Simulation summary

When AgNbWO6 [P-421m] is calculated with HSE06, the volume is 12.9 Å³/atom.

When tetragonal CaCrRh₂ [P4/mmm] (P = 3 GPa) is calculated with OFR2, the volume is 15.7 Å³/atom.

When tetragonal CaCuZn₂Se₄ [I-42m] (uniaxially strained by -1.2% along [110]) is calculated with r2SCAN, the volume is 24.9 Å³/atom.

When tetragonal Hf₅Pt₃ [P4/mmm] is calculated with PBEsol, the volume is 18.6 Å³/atom.

When ZnAl2SnN4 [Pm] is calculated with SOGGA11, the volume is 11.8 Å³/atom.

We ran SCAN+rVV10 on cubic aluminum nitride [F-43m] (P = 12 GPa) and found that its volume is 9.8 Å³/atom. Measurements on AlN (P63mc) at ambient pressure find a volume of 10.43 Å³/atom (diffraction).

When beta-lithium orthotantalate (uniaxially strained by -3% along [100]) is calculated with r2SCAN, the volume is 9.2 Å³/atom. When unstrained Li3TaO4 (C2/c) is measured, the volume is 9.43 Å³/atom (293 K, diffraction).

When rhombohedral Hf₂Ti₂NbN₅ [R-3m] (+1.2% (0001) biaxial strain) is calculated with r2SCAN, the volume is 10.8 Å³/atom.

When monoclinic C₃H₉ISn [P2₁/m] (P = 3 GPa) is calculated with PET-OMAD-S+D3(BJ) (machine-learned potential), the volume is 10.0 Å³/atom.

We ran MACE-MPA-0 (machine-learned potential) on tetragonal HfZnGa₂ [P4/mmm] and found that its volume is 16.6 Å³/atom.

We ran PET-MAD-S 1.6 (machine-learned potential) on rhombohedral platinum (Pt) [R-3m] (+1% (0001) biaxial strain) and found that its volume is 15.6 Å³/atom. In experiments on unstrained Pt (Fm-3m), the volume is 15.08 Å³/atom (diffraction).

When trigonal RaMnSeO₆ [P312] (P = 6 GPa) is calculated with HSE06, the volume is 13.4 Å³/atom.

When ScLiAlSn [Pmmm] is calculated with HSE12s, the volume is 19.0 Å³/atom.

When tetragonal yttrium oxyfluoride (YOF) [P4/nmm] is calculated with PBEsol+U, the volume is 11.4 Å³/atom. In the lab, YOF (R-3m) shows a volume of 13.10 Å³/atom (diffraction).

We ran rev-vdW-DF2 on orpiment (As2S3) [P21/c] and found that its volume is 22.7 Å³/atom. Measurements on it find a volume of 23.14 Å³/atom (diffraction).

When tetragonal La₄Ni₆Au₂SiGe₇ [I-42m] (+1% (001) biaxial strain) is calculated with PET-OMAD-S (machine-learned potential), the volume is 17.4 Å³/atom.

We ran CHGNet 0.3.0 (machine-learned potential) on tetragonal RbCuWO₄ [I-4] and found that its volume is 20.6 Å³/atom.

When tetragonal YNi₂Ge₂ [P4/nmm] is calculated with HSE06, the volume is 15.7 Å³/atom.

When monoclinic Au₂AgSn₆ [C2/m] is calculated with SevenNet-l3i5 (machine-learned potential), the volume is 25.1 Å³/atom.

When Pd3In [Pm-3m] (+1.6% uniaxial strain along [111]) is calculated with MS2, the volume is 15.8 Å³/atom.

We ran PBEsol on tetragonal Pd₂Ge [I4/mmm] and found that its volume is 16.2 Å³/atom.

When orthorhombic Ga₅PAs₃Sb [Imm2] is calculated with HSE06, the volume is 23.5 Å³/atom.

When trigonal AlB₂P₂Sb [P3m1] is calculated with PBEsol, the volume is 16.6 Å³/atom.

We ran MEAM (force field) on monoclinic FePt₅ [C2/m] (-1% (100) biaxial strain) and found that its volume is 14.4 Å³/atom.